[DFT-PBEsol] TiWRuAl2 [I4mm]: atomic volume = 14.6 Å³ per atom
[AM05] ordered Zr0.5Ti0.5Si2 [F222]: atomic volume = 15.0 Å³ per atom
[SevenNet-0 (machine-learned potential)] ordered Ti0.5Hf0.5O2 [Cmmm]: atomic volume = 11.7 Å³ per atom
[DFT-r2SCAN] alpha-CsSnI3, under uniaxial strain of +1.2% in the [111] direction: atomic volume = 48.8 Å³ per atom [experiment: unstrained CsSnI3 (Pnma): volume = 43.59 Å³/atom (300 K, diffraction)]
[DFT-PBEsol] Zr2Ti2NbN5 [Immm], at 16 GPa: atomic volume = 10.1 Å³ per atom
[PET-OMat-S+D3(BJ) (machine-learned potential)] Sm2Hf2O7 [Fd-3m]: atomic volume = 13.4 Å³ per atom
[DFT-PBE] Co [Im-3m]: atomic volume = 11.2 Å³ per atom [experiment: Co (Fm-3m): volume = 11.13 Å³/atom (291 K, diffraction)]
[MACE-MPA-0+D3(BJ) (machine-learned potential)] L12 Pd3Sn [Pm-3m], under uniaxial strain of +0.5% in the [111] direction: atomic volume = 16.1 Å³ per atom [experiment: unstrained Pd3Sn (Pm-3m): volume = 15.71 Å³/atom (diffraction)]
[rVV10] TiNbN2 [P4/mmm]: atomic volume = 10.5 Å³ per atom
[PET-OMat-S+D3(BJ) (machine-learned potential)] MoSTe [Cm]: atomic volume = 21.2 Å³ per atom
[DFT-PBEsol] rutile-type SiO2, at 9 GPa: atomic volume = 7.6 Å³ per atom [experiment: SiO2 (P42/mnm) at ambient pressure: volume = 7.77 Å³/atom (diffraction)]
[DFT-PBE] MgTi2P2Cl2 [Cm]: atomic volume = 20.1 Å³ per atom